First-principles data

Compound  Symmetry  Case  Method  Result  experimental value
zinc-blende boron nitride  -  -  HSE06  highest phonon frequency at q = 0 for the cell used in the calculation 1185 cm-1  -
HfTiSe4  Pmn21  -  MACE-MPA-0 (machine-learned potential)  highest phonon frequency at q = 0 for the cell used in the calculation 248.7 cm-1  -
rock-salt silver iodide  -  -  PBEsol  highest phonon frequency at q = 0 for the cell used in the calculation 109.4 cm-1  -
monoclinic CdZn$_2$TeSe$_2$  Cm, no. 8  -  PBEsol  highest phonon frequency at q = 0 for the cell used in the calculation 214.9 cm-1  -
Mg3Zn3SSe2Te3  Pm  -  r2SCAN  highest phonon frequency at q = 0 for the cell used in the calculation 316.5 cm-1; Zn$_6$SSe$_2$Te$_3$–Mg$_6$SSe$_2$Te$_3$ mixing energy (Pm endmembers as reference) 15.59 meV atom⁻¹  -
Pb1 S1 Se2 Te1 Zn3  Cm, No. 8  -  LDA  highest phonon frequency at q = 0 for the cell used in the calculation 298.7 cm-1  -
wurtzite BAs  P63mc  -  r2SCAN  highest phonon frequency at q = 0 for the cell used in the calculation 718.5 cm-1  -
monoclinic ordered AgGaSe$_{0.5}$S$_{0.5}$Te  C2, no. 5  -  HSE06  highest phonon frequency at q = 0 for the cell used in the calculation 323.0 cm-1; AgGaSeTe–AgGaSTe mixing energy (I212121 endmembers as reference) -0.037 meV atom⁻¹  -
chalcopyrite silver indium sulfide  I-42d, no. 122  -  PET-OMAD-S (machine-learned potential)  highest phonon frequency at q = 0 for the cell used in the calculation 311.5 cm-1  -
Mg3NiO4  Pm-3m  +1.5% uniaxial strain along [110]  MACE-MPA-0+D3(BJ) (machine-learned potential)  highest phonon frequency at q = 0 for the cell used in the calculation 532.6 cm-1; strain energy per atom 1.784 meV atom⁻¹; uniaxial stress (tension positive) 4.053 GPa  -
orthorhombic Rb$_2$PdF$_2$I$_2$  Pmm2, no. 25  -  r2SCAN  highest phonon frequency at q = 0 for the cell used in the calculation 386.8 cm-1  -
orthorhombic CuCrO$_2$ (cuprous chromite)  Cmcm, no. 63  at 4.5 GPa  PBEsol  highest phonon frequency at q = 0 for the cell used in the calculation 740.0 cm-1; highest spin magnetic moment among all atomic sites 2.334 μ_B  CuCrO2 (R-3m) at ambient pressure: ordered moment = 2.8 μB (single crystal, for Cr, 5 K, neutron diffraction)